First-principles data

tetragonal Zr₂TiAu (P4/mmm), biaxial ε_∥ = -0.8%, (100) plane
functional: r2SCAN-L
mean atomic volume: 20.0 Å^3/atom

Mg2CdZnSe2S2 (C2)
functional: PET-OMAD-S (machine-learned potential)
mean atomic volume: 23.8 Å^3/atom

hexagonal BaCaAs₂ (P-6m2), under uniaxial strain of +1% in the [1-100] direction
functional: PBEsol
mean atomic volume: 30.6 Å^3/atom

tetragonal Li₂ZnGeS₄ (I-42m)
functional: r2SCAN
mean atomic volume: 19.7 Å^3/atom
experiment: Li2ZnGeS4 (Pc): volume = 19.84 Å³/atom (296 K, diffraction)

cubic AlPdNiIn (F-43m)
functional: LAK
mean atomic volume: 15.6 Å^3/atom

Pd2AuZn3 (P4/mmm), +1% biaxial strain in the (001) plane
functional: PBEsol
mean atomic volume: 14.3 Å^3/atom

orthorhombic Au₂GeSe₂Te (Imm2)
functional: HSE06
mean atomic volume: 27.0 Å^3/atom

monoclinic Nb₃SeS₈ (C2/m)
functional: HSE06+D3(BJ)
mean atomic volume: 18.6 Å^3/atom